Benchmark for C4H16ClN8NpO6 (C2/c)

Volume
- lab: 10.12 Å³/atom (diffraction)
- calculated, r2SCAN+rVV10: 9.59 Å³/atom